First-principles data

compound & space group & system & functional & remark & result & measured \\
\hline
monoclinic Mo4S3Te5 & Cm, #8 & - & rVV10 & - & conduction-band effective mass 0.68 m_e & - \\
Heusler TaRu2Al & - & P = 10 GPa & DFT (PBE) & - & unit-cell parameter a 6.105 Å; D_calc 11.97 g/cc; average nearest-neighbor distance ⟨dNN⟩ 2.644 Å; shortest Ta–X distance (X in the first shell) 2.644 Å; distance from tantalum to the furthest atom in its first coordination sphere 2.644 Å; relative volume change -3.722 % & TaRu2Al (Fm-3m) at ambient pressure: a = 6.13 Å (powder X-ray diffraction) \\
magnesium oxide & - & P = 4.5 GPa & PBE+D3 & - & hole effective mass mh* harmonically averaged over directions 0.889 m_e & - \\
cubic CuIn2O4 & Fd-3m, #227 & - & DFT (PBE) & - & electronic DOS in a window of about ±0.4 eV centered on the Fermi energy 0.492 states/eV per atom; spin polarisation near the Fermi level -76.32 %; highest spin moment of any atom 0.593 μ_B & - \\
hexagonal cadmium sulfide & P6_3mc, #186 & lattice fixed to that of CdSe & HSE06@PBE & - & computed bandgap energy 1.69 eV & unstrained CdS (wurtzite, P63mc): band gap 2.58 eV (exciton reflectance) \\
CuAu-ordered Ga2PAs & - & - & PET-OMAD-S (machine-learned potential) & - & B0 72 GPa & - \\
MgNiTi2O6 & R3 & +1% biaxial strain in the (0001) plane & rigid-ion Morse (force field) & - & volume per atom 10.6 Å^3/atom & - \\
GaAlO3 & - & sheet & DFT (PBE) & - & wavenumber of the lowest-lying optical phonon at the Brillouin zone centre (negative if imaginary) 54.02 cm-1 & - \\
BiSb3Se3Te3 & - & two-dimensional structure, strained +2.4% along both in-plane axes & DFT (PBEsol) & - & conduction-band effective mass 0.10 m_e & - \\
rhombohedral HfTaC & R3m, #160 & - & MS2 & doubtful: it includes the strain energy of another functional's geometry & formation enthalpy -0.57 eV per atom & - \\
hexagonal vanadium diboride & - & +1.6% [1-100] uniaxial strain, lateral dimensions fixed & PET-OMat-S (machine-learned potential) & - & wavenumber of the lowest-lying optical phonon at the Brillouin zone centre (negative if imaginary) 437.9 cm-1 & - \\
rhombohedral NaInF4 & R-3m, #166 & - & DFT (PBEsol) & without LO-TO splitting & highest phonon wavenumber at q = 0 (without LO–TO splitting) 465 cm-1 & - \\
CsMnTlF6 & Imma & - & PBE+U & - & highest spin moment of any atom 4.620 μ_B & - \\
tetragonal CoMnSb & I-4m2, #119 & - & DFT (PBEsol) & not the ground state & volume per atom 15.9 Å^3/atom & - \\
Cu2In2SSe3 & C2 & +4.5% biaxial strain in the (100) plane & HSE06 hybrid DFT & doubtful: the gap is so narrow that the bands may be crossed or inverted & computed bandgap energy 0.14 eV & CuInS0.5Se1.5 (alloy, I-42d): band gap 1.0 eV (film, spray pyrolysis) \\
AgHgAsS3 & Cc & +0.5% biaxial strain in the (001) plane & DFT (PBE) & - & unit-cell parameter a 6.818 Å; b lattice parameter 11.57 Å; lattice constant c 7.880 Å; D_calc 5.585 g/cc; average nearest-neighbor distance ⟨dNN⟩ 2.378 Å; shortest As–X distance (X in the first shell) 2.285 Å & AgHgAsS3 (Cc): a = 6.643, c = 7.732 Å (X-ray diffraction, on the paper's own axes); unstrained AgHgAsS3 (laffittite, Cc): density 6.15 g/cm³ (calculated from lattice parameters, X-ray) \\
wurtzite aluminum phosphide & P6_3mc, #186 & [1-100] axis strained uniaxially by +2% & r2SCAN meta-GGA & without LO-TO splitting & highest phonon wavenumber at q = 0 (without LO–TO splitting) 432 cm-1 & - \\
trigonal WMoSeSTe2 & P3m1, #156 & [11-20] axis strained uniaxially by +0.8% & rev-vdW-DF2 & doubtful & conduction-band effective mass 0.91 m_e & - \\
CoCl2 & - & sheet, +2% uniaxial strain in its plane, at right angles to a shortest lattice vector, other dimensions held & HSEsol & - & highest spin moment of any atom 2.674 μ_B & - \\
orthorhombic VWGe2Si2 & Amm2, #38 & - & r2SCAN meta-GGA & - & electronic DOS in a window of about ±0.2 eV centered on the Fermi energy 0.325 states/eV per atom & - \\
monoclinic SbBiN2O & Cc, #9 & - & DFT-LDA & - & volume per atom 15.5 Å^3/atom & - \\
SnSi9 & I-4 & - & DFT (PBEsol) & - & computed direct gap Eg,dir 1.103 eV & - \\
TaRuCN & P3m1 & - & DFT (PBE) & - & electronic DOS in a window of about ±0.2 eV centered on the Fermi energy 0.616 states/eV per atom; avg. Fermi velocity vF 3.069 10⁵ m/s & - \\
orthorhombic MnPtNi2 & Pmmm, #47 & [001] axis strained uniaxially by -1% & DFT (PBE) & - & net magnetic moment μ 1.24 μB/atom & - \\